| Compound | Symmetry | Case | Functional | Remark | Result | measured |
|---|---|---|---|---|---|---|
| WC | Fm-3m | - | BLYP | - | volume per atom 11.0 Å³ per atom | WC (P-6m2): volume = 10.38 Å³/atom (diffraction) |
| LuFeSi | P4/nmm | - | r2SCAN+rVV10 | - | formation energy -0.53 eV per atom | - |
| cubic Co7Al | Fm-3m, no. 225 | - | PET-OMat-S (machine-learned potential) | without LO-TO splitting | highest phonon wavenumber at q = 0 (without LO–TO splitting) 365 cm-1 | - |
| hexagonal GeSe | P63/mmc, no. 194 | -1.2% biaxial strain in the (10-10) plane | MACE-MPA-0 (machine-learned potential) | - | strain energy per atom 2.394 meV/atom; average in-plane stress (tensile positive) -1.391 GPa | - |
| tetragonal CrB | - | - | PBEsol+DMFT | - | largest paramagnetic-state d-shell local moment at long times 0.162 Bohr magnetons; maximum equal-time d-shell moment 1.860 Bohr magnetons; quasiparticle mass enhancement 1.231 | - |
| MgSnSeTe | P63mc | - | GLLB-SC | doubtful | conduction-band effective mass 0.37 m₀ | - |
| TiNb2Mn3 | P4/mmm | +3.6% uniaxial strain along [001] | LDA | doubtful: the average over energy may be far from the value at the Fermi level itself, and can even change the other way | DOS within ~0.2 eV of EF 0.792 states/eV per atom | - |
| tetragonal TiCo4Al3 | I4/mmm, no. 139 | at 9 GPa | LAK | - | magnetic moment 0.16 μB per atom | - |
| trigonal LiRhSe2 | P-3m1, no. 164 | at 8 GPa | PBE0 | - | computed VBM–CBM gap 1.74 eV | - |
| thortveitite (Sc2Si2O7) | C2/m, no. 12 | - | AM05 | - | computed Eg^dir 4.542 eV | - |
| tetragonal Rb2SBr4 | I4/mmm, no. 139 | +3% shear strain between [100] and [001] | rMS-RPBEl | doubtful | conduction-band effective mass 1.09 m₀ | - |
| alpha-quartz GeO2 | P3121, no. 152 | +1.5% uniaxial strain along [1-100] | HSE06 | - | lattice parameter a 5.119 angstrom; unit-cell edge length c 5.680 angstrom; crystallographic density Dx 4.084 g/cc; ⟨dNN⟩ 1.736 angstrom; shortest Ge–neighbor distance in the first coordination shell 1.735 angstrom; largest Ge–ligand distance in the first coordination shell 1.742 angstrom | unstrained GeO2 (trigonal, P3121): a = 4.985, c = 5.648 Å; unstrained GeO2 (α-quartz type, P3121): density = 4.228 g/cm³ (298 K) |
| rhombohedral In2Ga5P6Sb | R3m, no. 160 | - | r2SCAN | - | formation energy -0.38 eV per atom | - |
| orthorhombic K2LiSb | Cmcm, no. 63 | - | r2SCAN | - | modulus of rigidity (Hill average) 9.26 GPa; Hill Young's modulus EH 23.26 GPa; VRH Poisson's ratio 0.256; longitudinal sound velocity vl (polycrystalline) 3.415 km/s; transverse elastic wave velocity in the polycrystal 1.955 km/s | - |
| orthorhombic ordered CdSn0.5Ge0.5Sb2 | Ama2, no. 40 | - | HSE06 | - | computed VBM–CBM gap 0.00 eV | - |
| rhombohedral Rh3Tl4 | R-3m, no. 166 | - | PET-OMat-S (machine-learned potential) | - | C44 27.87 GPa; VRH Poisson's ratio 0.358; longitudinal sound velocity vl (polycrystalline) 3.077 km/s; transverse elastic wave velocity in the polycrystal 1.445 km/s; Debye temperature (elastic) 176.8 K | - |
| rhombohedral MgHg5Te6 | R32, no. 155 | - | r2SCAN+D3(BJ) | doubtful: it includes the strain energy of another functional's geometry | formation energy -0.18 eV per atom | - |
| CV2 | P-3m1 | +1% biaxial strain in the (11-20) plane | v2-sregTM | - | mean magnitude of the group velocity on the Fermi surface 2.223 10⁵ m/s | - |
| monoclinic Al2In4SbPAs4 | Cm, no. 8 | - | r2SCAN+rVV10 | - | orientationally averaged effective hole mass (harmonic average) 0.154 m₀ | - |
| triclinic Si4AsN3O2 | P1, no. 1 | P1 order with 42% unlike pairs | MACE-MPA-0 (machine-learned potential) | - | formation energy -1.28 eV per atom | - |
| hexagonal Cs2NaBi | P63/mmc, no. 194 | - | PBEsol | - | modulus of rigidity (Hill average) 6.88 GPa; Hill Young's modulus EH 17.01 GPa; C11 22.14 GPa; C12 7.48 GPa; C13 6.10 GPa | - |
| monoclinic HfGa2F8 | C2/m, no. 12 | - | HSE12s | - | computed Eg^dir 5.699 eV | - |
| trigonal BaHfTa2O8 | P-3m1, no. 164 | - | vdW-DF-C09 | - | volume per atom 17.9 Å³ per atom | - |
| V5CrRu4 | P4/mmm | - | HSE06 | - | bulk modulus B0 281 GPa | - |
| rhombohedral ordered InTe0.5Se0.25S0.25 | R3m, no. 160 | - | PET-OMAD-S+D3(BJ) (machine-learned potential) | - | modulus of rigidity (Hill average) 16.34 GPa; Hill Young's modulus EH 42.17 GPa; C11 61.09 GPa; C12 23.54 GPa; C13 20.74 GPa; C33 50.53 GPa | - |
| tetragonal Cs2InF5 | P4/mmm, no. 123 | -0.75% biaxial strain in the (001) plane | GAM | - | computed Eg^dir 5.076 eV | - |
| tetragonal Ti4CoCu8Al3 | P4/mmm, no. 123 | - | r2SCAN | - | computed VBM–CBM gap 0.00 eV | - |
| tetragonal Ta2FeZn | P4/mmm, no. 123 | - | HSE06 | - | computed VBM–CBM gap 0.00 eV | - |
| Au2ScInS4 | P2221 | on the lattice of Ag2ScInS4 | sX-LDA | - | computed Eg^dir 2.029 eV | - |
| orthorhombic BiSb3S3Te3 | Imm2, no. 44 | at 6 GPa | MACE-MPA-0 (machine-learned potential) | - | volume per atom 25.4 Å³ per atom | - |
| orthorhombic ordered Sr0.5Ca0.5MgAg2 | Pmm2, no. 25 | -1.2% biaxial strain in the (010) plane | r2SCAN+rVV10 | - | DOS within ~0.2 eV of EF 0.447 states/eV per atom | - |
| Li6UO6 | R-3m | +2% biaxial strain in the (0001) plane | TASK | doubtful | orientationally averaged effective hole mass (harmonic average) 2.490 m₀ | - |